Computed values

At the HSEsol level, Li2GeSSe2 [Imm2, No. 44] shows an electron band mass of 0.37 m0.
At the DFT (PBEsol) level, InBP2 [R3m, No. 160] shows a c33 of 243.1 GPa, a c44 of 41.24 GPa, a Voigt-Reuss-Hill Poisson ratio ν_VRH of 0.288, a Vickers hardness (empirical model) of 6.449 GPa, a polycrystalline longitudinal sound velocity of 5.731 km s⁻¹ and a S-wave velocity of the polycrystalline material of 3.129 km s⁻¹.
According to PET-MAD-S 1.6 (machine-learned potential), SnAl2Se [I-42d, No. 122] (remark: without LO-TO splitting) has a highest phonon wavenumber at q = 0 (without LO–TO splitting) of 344 cm-1.
According to DFT (r2SCAN), magnesium dititanate [Cmcm, No. 63] has an average volume per atom of 13.1 Å³/atom. Experimentally, MgTi2O5 (Cmcm) has a volume of 11.37 Å³/atom (diffraction).
At the PBEsol+SOC level, Ag3Ni5 [Cmmm, No. 65] shows a net magnetization of 0.27 μB per atom.
At the DFT (r2SCAN) level, CdAuRhY [Pmmm, No. 47] shows an E_f of -0.57 eV/atom.
At the DFT (PBEsol) level, Mn2ZrO6 [P-31m, No. 162] (same cell size and shape as TiMn2O6) shows a highest spin magnetic moment among all atomic sites of 2.426 Bohr magnetons.
At the OFR2 level, GaAlIn2SbAs3 [Pmm2] shows an electron band mass of 0.04 m0.